Calculated properties

VIrGe in P-42m by DFT-HSE06 → cell volume per atom 16.3 Å^3/atom
iridium germanide (IrGe4) in No. 152, +1% uniaxial strain along [11-20] by SevenNet-l3i5 (machine-learned potential) → cell volume per atom 18.1 Å^3/atom
Ca-Ni-Cu compound Ca4NiCu3 in No. 25 by DFT-PBEsol → cell volume per atom 22.3 Å^3/atom
Rh-Cu-Al compound RhCu3Al3 in No. 160 by DFT-PBEsol → cell volume per atom 13.4 Å^3/atom
magnesium lead chloride (Mg2PbCl6) in No. 162, -1.5% biaxial strain in the (0001) plane by TM → cell volume per atom 24.4 Å^3/atom
Ni-Pt compound Ni7Pt2 in No. 189 by DFT-PBEsol → cell volume per atom 11.8 Å^3/atom
antiferrodistortive SrTiO3, -3% biaxial strain in the (001) plane by DFT-PBEsol → cell volume per atom 11.4 Å^3/atom; vs expt.: unstrained SrTiO3 (I4/mcm): volume 11.84 Å³/atom (diffraction)
ZrPt2SSe5 in No. 156 by rev-vdW-DF2 → cell volume per atom 21.8 Å^3/atom
Nb-Ni compound Nb2Ni in No. 69 by DFT-r2SCAN → cell volume per atom 15.4 Å^3/atom
Ba3GeSe4 in No. 123 by DFT-HSE06 → cell volume per atom 33.4 Å^3/atom
Pb5CdSe3Te3 in No. 156 by DFT-r2SCAN → cell volume per atom 30.9 Å^3/atom
Zr4GeSSe9 in No. 8 by rev-vdW-DF2 → cell volume per atom 24.6 Å^3/atom
TiWCo4Ag2 in P-4m2 by DFT-HSE06 → cell volume per atom 12.8 Å^3/atom
Nb8Ag in I4/mmm by DFT-PBEsol → cell volume per atom 17.5 Å^3/atom
ordered Mg0.5Cd0.25Zn0.25S in No. 156, P3m1 order with 30% unlike pairs by DFT-HSE06 → cell volume per atom 22.7 Å^3/atom
Rh in Fm-3m, -1.2% uniaxial strain along [111] by PET-MAD-S 1.6 (machine-learned potential) → cell volume per atom 13.7 Å^3/atom; vs expt.: unstrained Rh (Fm-3m): volume 13.75 Å³/atom (diffraction)
Mg-Ti-Ag compound MgTiAg4 in No. 65 by DFT (LDA) → cell volume per atom 16.1 Å^3/atom
C10H7Br2NO3S in No. 2 by rVV10 → cell volume per atom 12.3 Å^3/atom; vs expt.: volume 13.14 Å³/atom (293 K, diffraction)
SrCu2GeTe4 in I-42m by DFT-PBEsol → cell volume per atom 28.0 Å^3/atom
Ba2PdNiSb2 in P-6m2, -1.2% biaxial strain in the (0001) plane by HISS → cell volume per atom 28.7 Å^3/atom
Mo2RuNiSi2 in F-43m by DFT-r2SCAN → cell volume per atom 15.3 Å^3/atom
InB3P3As in No. 8, +1% biaxial strain in the (001) plane by DFT-r2SCAN → cell volume per atom 15.6 Å^3/atom
calcium scandium tantalum oxide (Ca2ScTaO6) in No. 123 by DFT-r2SCAN → cell volume per atom 12.9 Å^3/atom
SnTi2S2Se4 in No. 156 by rev-vdW-DF2 → cell volume per atom 22.3 Å^3/atom
ordered W0.25Mo0.75Se2 in No. 187, -3% biaxial strain in the (0001) plane by HSE06+D3 → cell volume per atom 19.2 Å^3/atom
C12H32N2S9 in No. 5 by rVV10 → cell volume per atom 11.5 Å^3/atom
Nb-Co-Ag compound NbCo2Ag in No. 123, P4/mmm order with 67% unlike pairs by DFT-r2SCAN → cell volume per atom 13.4 Å^3/atom
N in No. 194, +2% biaxial strain in the (0001) plane by PET-OMat-S+D3(BJ) (machine-learned potential) → cell volume per atom 22.1 Å^3/atom
Ti2ZrSe5Te in P3m1, +1.5% biaxial strain in the (0001) plane by r2SCAN+rVV10 → cell volume per atom 24.8 Å^3/atom
In4NPAs2 in No. 156, at 1 GPa by DFT-PBEsol → cell volume per atom 23.7 Å^3/atom
Fe-Pd-Ni compound FePdNi in No. 107 by MACE-MPA-0 (machine-learned potential) → cell volume per atom 13.0 Å^3/atom
Ga2Te5 in Cmc21, +1.6% uniaxial strain along [100] by PET-MAD-S 1.6+D3(BJ) (machine-learned potential) → cell volume per atom 32.3 Å^3/atom